Calculated properties

[PBEsol] MnP-type PdSi (space group Pnma): electronic density of states near the Fermi level (within about 0.2 eV) = 0.238 states/eV per atom, G_VRH = 67.08 GPa, Hill Young's modulus EH = 178.1 GPa, νH = 0.327, longitudinal wave velocity of the polycrystalline aggregate = 5.832 km s⁻¹, shear sound speed (polycrystalline) = 2.955 km s⁻¹
[r2SCAN] Heusler AlCu2Zr (space group Fm-3m, #225): electronic density of states near the Fermi level (within about 0.2 eV) = 0.295 states/eV per atom, ⟨vF⟩ = 7.592 10⁵ m/s, G_VRH = 54.23 GPa, Hill Young's modulus EH = 144.2 GPa, elastic constant C11 = 189.6 GPa, elastic constant C12 = 116.1 GPa
[PW91] diamond-cubic Ge (space group Fd-3m, #227) (remark: doubtful): electronic density of states near the Fermi level (within about 0.2 eV) = 0.028 states/eV per atom
[AM05] B2 RuSc: electronic density of states near the Fermi level (within about 0.2 eV) = 0.907 states/eV per atom, ⟨vF⟩ = 5.270 10⁵ m/s
[PBEsol] Hf2CN (space group P4/mmm, #123): electronic density of states near the Fermi level (within about 0.2 eV) = 0.219 states/eV per atom, ⟨vF⟩ = 9.043 10⁵ m/s, ħω_p (directional average) = 6.481 eV, in-plane Drude plasma frequency = 6.338 eV, Drude plasma frequency for light polarized along c = 6.756 eV, direction-averaged resistivity scaling figure of merit (ρ0λ) = 11.09 10⁻¹⁶ Ω m²
[WC] L12 Pd3Ti (space group Pm-3m) (remark: doubtful): electronic density of states near the Fermi level (within about 0.2 eV) = 0.325 states/eV per atom
[PBEsol] Pt (space group Fm-3m): electronic density of states near the Fermi level (within about 0.2 eV) = 1.798 states/eV per atom, ⟨vF⟩ = 4.332 10⁵ m/s, G_VRH = 65.64 GPa, Hill Young's modulus EH = 183.1 GPa, elastic constant C11 = 357.6 GPa, elastic constant C12 = 256.6 GPa [measured: shear modulus 60.4 GPa (polycrystal), Young's modulus 172 GPa (fcc), C11 347 GPa (fcc), C12 251 GPa (fcc)]
[r2SCAN+SOC] Ga2Pd2La (space group I4/mmm, #139): electronic density of states near the Fermi level (within about 0.2 eV) = 0.750 states/eV per atom
[PBE] YP (space group Fm-3m, #225): electronic density of states near the Fermi level (within about 0.2 eV) = 0.103 states/eV per atom
[rev-vdW-DF2] TiGe3 (space group I4/mmm, #139): electronic density of states near the Fermi level (within about 0.2 eV) = 0.623 states/eV per atom, ⟨vF⟩ = 4.679 10⁵ m/s
[PBEsol] AlAu2Ti (space group Fm-3m, #225), in the unit cell of TiCu2Al: electronic density of states near the Fermi level (within about 0.2 eV) = 0.477 states/eV per atom, ⟨vF⟩ = 5.328 10⁵ m/s
[PBEsol] ordered Zr0.25Ti0.25Hf0.5N (space group I-4m2, #119): electronic density of states near the Fermi level (within about 0.2 eV) = 0.348 states/eV per atom, G_VRH = 170.4 GPa, Hill Young's modulus EH = 424.7 GPa, elastic constant C11 = 610.1 GPa, elastic constant C12 = 116.7 GPa, elastic constant C13 = 113.5 GPa
[PBEsol] ordered CdS0.5Te0.5 (space group R-3m, #166): electronic density of states near the Fermi level (within about 0.2 eV) = 0.257 states/eV per atom, ⟨vF⟩ = 5.303 10⁵ m/s
[PBE] Ir2P (space group Fm-3m, #225): electronic density of states near the Fermi level (within about 0.2 eV) = 0.306 states/eV per atom, ⟨vF⟩ = 9.747 10⁵ m/s, G_VRH = 94.58 GPa, Hill Young's modulus EH = 255.0 GPa, elastic constant C11 = 588.4 GPa, elastic constant C12 = 125.6 GPa
[WC] face-centered cubic Pd, ε_biax = +0.75% in the (001) plane: electronic density of states near the Fermi level (within about 0.2 eV) = 2.156 states/eV per atom, ⟨vF⟩ = 2.937 10⁵ m/s, ħω_p (directional average) = 7.357 eV, in-plane Drude plasma frequency = 7.345 eV, Drude plasma frequency for light polarized along c = 7.383 eV, direction-averaged resistivity scaling figure of merit (ρ0λ) = 4.072 10⁻¹⁶ Ω m² [measured: unstrained Pd (Fm-3m): plasma energy 5.46 eV (Drude fit by eye to infrared optical constants), plasma energy 6.5 eV (crystalline, Drude fit), plasma energy 6.5 eV (crystalline, Drude range up to 0.16 eV, damping 0.16 eV, optical)]
[PBE] ordered In0.5Ga0.5Sb (space group P4/mmm, #123): electronic density of states near the Fermi level (within about 0.2 eV) = 0.642 states/eV per atom
[LDA] Al2Ni (space group P-3m1, #164): electronic density of states near the Fermi level (within about 0.2 eV) = 0.400 states/eV per atom
[PBEsol] Pt2Si (space group I4/mmm, #139): electronic density of states near the Fermi level (within about 0.2 eV) = 0.249 states/eV per atom, ⟨vF⟩ = 10.55 10⁵ m/s, ħω_p (directional average) = 7.220 eV, in-plane Drude plasma frequency = 6.023 eV, Drude plasma frequency for light polarized along c = 9.154 eV, direction-averaged resistivity scaling figure of merit (ρ0λ) = 10.92 10⁻¹⁶ Ω m²
[PBE+SOC] B2 ZnAu (space group Pm-3m, #221), +1.6% (001) biaxial strain, out-of-plane dimension fixed: electronic density of states near the Fermi level (within about 0.2 eV) = 0.233 states/eV per atom, ⟨vF⟩ = 14.53 10⁵ m/s
[PBE] rock-salt TiN (space group Fm-3m): electronic density of states near the Fermi level (within about 0.2 eV) = 0.406 states/eV per atom, ⟨vF⟩ = 7.269 10⁵ m/s
[PBEsol] AgSn (space group I41/amd): electronic density of states near the Fermi level (within about 0.2 eV) = 0.359 states/eV per atom, ⟨vF⟩ = 10.52 10⁵ m/s, elastic constant C11 = 98.00 GPa, elastic constant C12 = 74.72 GPa, elastic constant C13 = 64.70 GPa, elastic constant C33 = 95.72 GPa
[PBEsol] ZrSi (space group Pnma, #62), in the unit cell of TiSi: electronic density of states near the Fermi level (within about 0.2 eV) = 0.223 states/eV per atom
[PBEsol] Pb2BaAs2 (space group P-3m1, #164), in the unit cell of BaCd2As2: electronic density of states near the Fermi level (within about 0.2 eV) = 0.235 states/eV per atom
[r2SCAN] Pd2CaSi2 (space group I4/mmm, #139), in the unit cell of CaPd2As2: electronic density of states near the Fermi level (within about 0.2 eV) = 0.504 states/eV per atom